crystal  symmetry  system  functional  calculated band gap [eV]  observed
rock-salt RbBr  Fm-3m  -  HSE06@PBE  5.45  band gap 7.5 eV (at an uncertain temperature)
ScTlF$_4$  P4/mmm  +1% axial strain in the [001] direction  PBE0  6.64  -
Au$_2$SrSe$_4$  I4$_1$/a  -  HSE06@PBE  0.95  -
AlCuTi$_2$  P4/mmm  -1% (001) biaxial strain  DFT (LDA)  0.00  -
Li2In2SiGe3O12  P1  -  PBE0  5.14  -
Al$_2$PAs  P3m1  -  HSE06@PBE  1.91  -
CdGeO2  P4mm  at 1 GPa  HSE06@PBE  1.16  -
antifluorite dimagnesium carbide  -  -2.4% axial strain in the [001] direction  DFT (LDA)  0.64  -
Mo2SSe3  P-3m1  -0.8% biaxial strain in the (0001) plane  HSE06@PBE  0.89  -
ZrCdCSe  P3m1  -  GW (G₀W₀@PBE)  1.39  -
MnP-type iridium monosilicide  -  +6.75% [100]/[010] shear strain  AM05+SOC  0.00  -
Zr$_4$HfN$_5$  R$\bar{3}$m  +2% biaxial strain in (0001), no Poisson relaxation  DFT (LDA)  0.00  -
AgAlSi2N4  I-4  -  DFT (r2SCAN)  2.15  -
Ti$_2$ZrSr$_3$O$_9$  P4/mmm  -  HSEsol  3.16  -
Hf$_3$BC$_2$  I4/mmm  8 GPa  rev-vdW-DF2  0.00  -
tetragonal zirconia  -  +3% strain along [110], no Poisson relaxation  DFT-PBEsol  3.67  unstrained ZrO2 (tetragonal, P42/nmc): band gap 5.8 eV